compound & space group & system & functional & remark & result & measured \\
\hline
VO(SO4) & C2 & - & r2SCAN+U & - & volume 11.3 Å³ per atom & VO(SO4) (Pnma): volume 11.70 Å³/atom (292 K, diffraction) \\
Li$_{2}$GeS$_{3}$ & Cmc2$_{1}$, #36 & - & G0W0@r2SCAN (with r2SCAN's spin-orbit coupling added) & - & smallest direct bandgap in single-shot GW (G₀W₀) with spin–orbit effects 4.54 eV; lowest direct bandgap relative to the fundamental bandgap (one-shot GW with spin-orbit interaction) 0.25 eV & - \\
CaSnSCl2 & Imm2 & - & HSE06 & - & computed lowest direct bandgap 3.23 eV; computed SOC-corrected band gap 2.96 eV & - \\
Sc$_{2}$TeS$_{2}$ & Immm, #71 & - & r2SCAN+rVV10 & - & ρ 3.77 g cm⁻³; E$_{compound}$ − E$_{competing}$ phases 25 meV atom⁻¹; cohesive energy of the solid 5.35 eV atom⁻¹ & - \\
Ga$_{3}$AsS$_{3}$ & R3m, #160 & (11-20) slab & r2SCAN & may be polar & surface energy per unit area 0.82 J m⁻² & - \\
Bi$_{2}$CdO$_{4}$ & P4$_{2}$/mbc, #135 & - & HSE06 & - & computed E$_{g}$ 3.81 eV & - \\
K$_{3}$Sr$_{2}$P & R-3m, #166 & - & r2SCAN & - & bulk modulus B 8 GPa & - \\
BiOF2 & P-1 & - & HSE06+D3 & - & computed E$_{g}$ 2.42 eV & - \\
Cd3ZnSe4 & P-43m & (110) surface & r2SCAN & - & surface energy per unit area 0.37 J m⁻² & - \\
AgNiCoO$_{4}$ & P2$_{1}$/m, #11 & - & r2SCAN & - & net magnetic moment μ 0.00 μB/atom & - \\
CaHfO3 & R-3 & - & HSE06 & - & computed lowest direct bandgap 6.74 eV & - \\
In$_{3}$GaSe$_{3}$ & Pnnm, #58 & - & r2SCAN & - & shear elastic modulus 16 GPa; tensile modulus 40 GPa & - \\
Tl$_{3}$Ni$_{4}$InO$_{14}$ & R-3m, #166 & temperature: 900, bands: hse06, carriers: electrons, doping: 19 & derived from AMSET without the carriers' screening of phonons (r2SCAN's bands fitted to HSE06's, with spin-orbit coupling), and from the phonons' Boltzmann equation (r2SCAN+U) & - & dimensionless figure of merit at 900 K, optimised over electron concentration, with the phonon thermal conductivity scaled from 300 K 0.61 & - \\
CsGaOCl$_{2}$ & Pbcm, #57 & - & HSE06 & - & computed lowest direct bandgap 5.51 eV; computed SOC-corrected band gap 5.51 eV; ρ 3.43 g cm⁻³; E$_{compound}$ − E$_{competing}$ phases 51 meV atom⁻¹ & - \\
LaZnO & R-3m, #166 & (10-14) slab & r2SCAN & - & surface energy per unit area 0.60 J m⁻² & - \\
Mo$_{2}$SiSe$_{4}$S$_{2}$ & P-3m1, #164 & - & r2SCAN+rVV10 & - & volume 19.8 Å³ per atom & - \\
MoReOsB$_{6}$ & Ama2, #40 & element: B & r2SCAN & - & average screening-induced shift of the boron 1s level -0.05 eV & - \\
BaCu$_{2}$O$_{4}$ & Cmmm, #65 & - & HSE06+D3 & - & computed lowest direct bandgap 3.05 eV; computed SOC-corrected band gap 2.70 eV; ρ 5.17 g cm⁻³; E$_{compound}$ − E$_{competing}$ phases 25 meV atom⁻¹ & - \\
CoGe & Pnma, #62 & - & r2SCAN & - & ρ 8.36 g cm⁻³; E$_{compound}$ − E$_{competing}$ phases -84 meV atom⁻¹; cohesive energy of the solid 4.39 eV atom⁻¹ & CoGe (Ni3Sn4 type, C2/m): density 8.24 g/cm³ (pycnometric) \\
Tl$_{3}$InTeSe$_{3}$ & Cm, #8 & - & r2SCAN+rVV10 & - & ρ 7.71 g cm⁻³; E$_{compound}$ − E$_{competing}$ phases 26 meV atom⁻¹; cohesive energy of the solid 3.01 eV atom⁻¹ & - \\
MgTeS$_{3}$ & P6$_{3}$, #173 & - & r2SCAN+rVV10 & - & hydrostatic piezoelectric coefficient d$_{h}$ 19.8 pC/N; minimum principal piezoelectric strain coefficient for a field along the polar axis 1.6 pC/N; max. piezoelectric shear coefficient d$_{shear}$ 19.6 pC/N; max. thickness-shear k² 6.0 % & - \\
PHF$_{4}$ & Cmcm, #63 & - & r2SCAN+rVV10 & - & enthalpy of formation -2.28 eV atom⁻¹ & - \\
K2FeAlO4 & I-4 & - & r2SCAN+U & - & shear elastic modulus 29 GPa; tensile modulus 75 GPa & - \\
ScW$_{2}$C$_{3}$ & R-3m, #166 & - & r2SCAN & - & bulk modulus B 308 GPa & - \\